Q: What does SCAN give for lead iron hafnium oxide (PbFe2HfO6) (P4/mmm) (at 6 GPa)?
A: The calculated band gap is 0.00 eV.

Task: estimate the PBE0@PBE result for hafnium tin oxide (HfSnO4) (Cmmm) (-1% uniaxial strain along [010]).
Answer: calculated band gap 4.95 eV

Experiment gives In0.5Ga0.25Al0.25P (alloy, F-43m) a band gap of 2.25 eV (disordered alloy, at direct-indirect crossover composition).
Task: estimate the DFT-LDA result for ordered In0.5Ga0.25Al0.25P (R3m).
Answer: calculated band gap 0.69 eV

Q: What does PBE+SOC give for CsRbSnBrI5 (Imm2) (remark: doubtful: so small a gap may close between the k-points)?
A: The calculated band gap is 0.03 eV.

Q: What does PBE0@PBE give for NaAs (P212121) (at 1 GPa) (remark: doubtful: the cell may not be fully relaxed)?
A: The calculated band gap is 1.74 eV.

Task: estimate the DFT (PBEsol) result for lithium gold chloride (LiAuCl2) (P3m1).
Answer: calculated band gap 1.17 eV

In the lab, unstrained WSe2 (phase not stated) shows a band gap of 1.2 eV (layer-type structure).
Task: estimate the hybrid DFT (HSE06) result for tungsten diselenide (WSe2) (P63/mmc) (on the lattice of HfSe2).
Answer: calculated band gap 0.37 eV

Q: What does HSE06@PBE give for a two-dimensional (2D) nanosheet of tin monosulfide (SnS)?
A: The calculated band gap is 1.72 eV.

Experimentally, unstrained NbO2 (I41/a) has a band gap of 0.88 eV.
Task: estimate the DFT (PBEsol) result for niobium dioxide (NbO2) (I41/amd) (-1.5% biaxial strain in the (110) plane).
Answer: calculated band gap 0.00 eV

Q: What does LAK give for GeSc4Te7 (P-3m1) (+1.6% biaxial strain in the (0001) plane)?
A: The calculated band gap is 0.72 eV.

Q: What does PBE+D3(BJ) give for In4TeSeS2 (P3m1) (+3% biaxial strain in the (0001) plane)?
A: The calculated band gap is 0.00 eV.

Task: estimate the GW (G0W0@PBEsol) result for Sr2BN2Br (R-3m) (-3% biaxial strain in the (0001) plane).
Answer: calculated band gap 4.17 eV

Q: What does HSE06@PBE give for carbon dioxide (CO2) (P6322)?
A: The calculated band gap is 7.86 eV.

Task: estimate the DFT (PBE) result for ordered LiSrP0.5As0.5 (Pmm2) (on the lattice of Li2Ba2PAs).
Answer: calculated band gap 0.41 eV

In experiments on unstrained Cu2O (Pn-3m), the band gap is 2.02 eV.
Task: estimate the GW (G0W0@PBE) result for cuprite (cuprous oxide) (+2.4% biaxial strain in the (001) plane).
Answer: calculated band gap 0.92 eV

Q: What does DFT (r2SCAN) give for ordered Cd0.25Mg0.75S0.5Te0.5 (Cmm2)?
A: The calculated band gap is 1.82 eV.

Q: What does DFT (PBE) give for scandium gold nickel oxide (ScAu2NiO4) (P-3m1) (remark: not the ground state)?
A: The calculated band gap is 0.00 eV.

Task: estimate the rev-vdW-DF2 result for HfSSe (R3m).
Answer: calculated band gap 0.26 eV

Q: What does DFT (r2SCAN) give for a sheet of MgCdCl4 (+4% uniaxial strain in its plane, at right angles to a shortest lattice vector, other dimensions held)?
A: The calculated band gap is 4.91 eV.

Q: What does DFT (PBEsol) give for molybdenum vanadium sulfide (Mo3VS8) (P-6m2)?
A: The calculated band gap is 0.00 eV.

Task: estimate the PBE0@PBE result for ordered Mg0.5Zn0.5Se (P3m1) (-0.8% biaxial strain in the (0001) plane).
Answer: calculated band gap 3.40 eV

Task: estimate the DFT (PBE) result for Pb2BiTaS6 (C2/m).
Answer: calculated band gap 0.51 eV

Q: What does HSEsol give for MnZnSb2O7 (C2) (+1.6% uniaxial strain along [010])?
A: The calculated band gap is 1.62 eV.

Task: estimate the hybrid DFT (HSE06) result for B4AlNP4 (R3m).
Answer: calculated band gap 1.87 eV

As measured, RuSe2 (Pa-3) has a band gap of 0.76 eV (single crystal, optical absorption).
Task: estimate the PBE+D3(BJ) result for RuSe2 (Pa-3).
Answer: calculated band gap 0.23 eV

Q: What does DFT (PBE) give for Rb2TaNbO6 (P4/mmm)?
A: The calculated band gap is 1.51 eV.

In experiments on Ba0.5Sr0.5TiO3 (alloy, Pm-3m), the optical gap is 3.2 eV (film, spin-coated at 8000 rpm on Si, annealed at 850 C, Tauc plot from reflectance).
Task: estimate the HSE03 result for ordered Ba0.5Sr0.5TiO3 (Fm-3m).
Answer: calculated band gap 2.96 eV

Task: estimate the DFT (r2SCAN) result for lead mercury sulfide (PbHgS2) (R-3m) (at 1 GPa).
Answer: calculated band gap 0.27 eV

Task: estimate the PBE0 result for GaYP2 (P3m1).
Answer: calculated band gap 2.09 eV

Task: estimate the r²SCAN+D3(BJ) result for TiReSe3Te (P3m1) (at 6 GPa).
Answer: calculated band gap 0.00 eV

Task: estimate the DFT (PBE) result for manganese iron boride (MnFeB8) (C2/m).
Answer: calculated band gap 0.00 eV

Task: estimate the HSE06@PBE result for rubidium lead trichloride (RbPbCl3) (Pm-3m) (at 2 GPa).
Answer: calculated band gap 1.77 eV